Within DFT (LDA), HfRu2TiO8 [Cmmm, No. 65] is found to have an E_form of -2.42 eV/atom. Within SevenNet-l3i5+D3(BJ) (machine-learned potential), BeZnTeS [Pm, No. 6] is found to have an E_form of -0.59 eV/atom. Within rVV10, Y2ZnPt3 [R-3m, No. 166] is found to have an E_form of -1.00 eV/atom. GaAl5P5As [Cm, No. 8] was studied in hybrid DFT (HSE06), where its E_form equals -0.68 eV/atom. Within SG4, NaIrTe2 [P-3m1, No. 164] is found to have an E_form of -0.45 eV/atom. Cd4Zn3Te7 [R3m, No. 160] was studied in SCAN+rVV10 (remark: doubtful: it includes the strain energy of another functional's geometry), where its E_form equals -0.42 eV/atom. Ti3NbNi2 [P4/mmm, No. 123] was studied in DFT-PBEsol, where its E_form equals -0.23 eV/atom. Within r2SCAN+rVV10, Zn5Sn3Se8 [R-3m, No. 166] (remark: doubtful: it includes the strain energy of another functional's geometry) is found to have an E_form of -0.47 eV/atom. Within revTPSS, Zr2TaNbGe2 [P-4m2, No. 115] is found to have an E_form of -0.77 eV/atom. Within DFT-PBEsol, La2Au3Ag [Pmm2, No. 25] is found to have an E_form of -0.66 eV/atom. Within DFT-PBEsol, Ta2PtGa3 [R-3m, No. 166] is found to have an E_form of -0.39 eV/atom. Within RPA@r2SCAN, Sc2Ni2Ge [Immm] is found to have an E_form of -0.63 eV/atom. Y3Sc2GaN6 [P4/mmm] was studied in r2SCAN+SOC, where its E_form equals -1.59 eV/atom. SrOBr [C2/m, No. 12] was studied in rVV10, where its E_form equals -2.25 eV/atom. Within hybrid DFT (HSE06), V2MoCu [P4/nmm] (remark: doubtful: it includes the strain energy of another functional's geometry) is found to have an E_form of -0.01 eV/atom. Within PET-MAD-S 1.6 (machine-learned potential), LiH2N [P-42_1m, No. 113] (remark: doubtful: it includes the strain energy of another functional's geometry) is found to have an E_form of -0.53 eV/atom. As measured, LiH2N (I-4) has a formation enthalpy of -179.5 kJ/mol (powder, 298.15 K, National Bureau of Standards selected thermochemical value). BeZn3Se2STe [Cm] was studied in hybrid DFT (HSE06), where its E_form equals -0.79 eV/atom. WC-type ZrSe was studied in hybrid DFT (HSE06) (remark: doubtful: it includes the strain energy of another functional's geometry), where its E_form equals -1.58 eV/atom. Li6AgAuO2 [P-6m2] was studied in hybrid DFT (HSE06), where its E_form equals -1.01 eV/atom. Within hybrid DFT (HSE06), Sc3ZnN [P6_3/m, No. 176] (remark: doubtful: it includes the strain energy of another functional's geometry) is found to have an E_form of -0.96 eV/atom. Within vdW-DF2, Mg2PdNi [P4/mmm, No. 123] (remark: doubtful: it relaxed to a cell whose proportions differ from the given one's by over 8%) is found to have an E_form of -0.54 eV/atom. Within r2SCAN+SOC, MgBeHg2Te4 [I-42m, No. 121] is found to have an E_form of -0.47 eV/atom. Within hybrid DFT (HSE06), KNS3 [R3m, No. 160] is found to have an E_form of 0.05 eV/atom. Within PET-MAD-S 1.6 (machine-learned potential), Ta5W [C2/m, No. 12] is found to have an E_form of -0.03 eV/atom. Rb2K2Na4Se3S [I4mm, No. 107] was studied in DFT (r2SCAN), where its E_form equals -1.30 eV/atom. Cs3AgF4 [Immm, No. 71] was studied in TPSS (remark: doubtful: it includes the strain energy of another functional's geometry), where its E_form equals -2.18 eV/atom. Within DFT (r2SCAN), BaAlGeF [P4/nmm, No. 129] is found to have an E_form of -1.90 eV/atom. LuSbSe [I4/mmm, No. 139] was studied in hybrid DFT (HSE06), where its E_form equals -1.35 eV/atom. Within optB88-vdW, AuAgIn [P4/nmm, No. 129] (remark: doubtful: it includes the strain energy of another functional's geometry) is found to have an E_form of -0.07 eV/atom. Within MACE-MPA-0 (machine-learned potential), Al3BAs4 [R3m, No. 160] is found to have an E_form of -0.20 eV/atom. CsLiH4N2 [Pm, No. 6] was studied in PET-OMAD-S (machine-learned potential), where its E_form equals -0.43 eV/atom. Within PET-OMat-S (machine-learned potential), distrontium germanide (Sr2Ge) [Fm-3m, No. 225] is found to have an E_form of -0.53 eV/atom.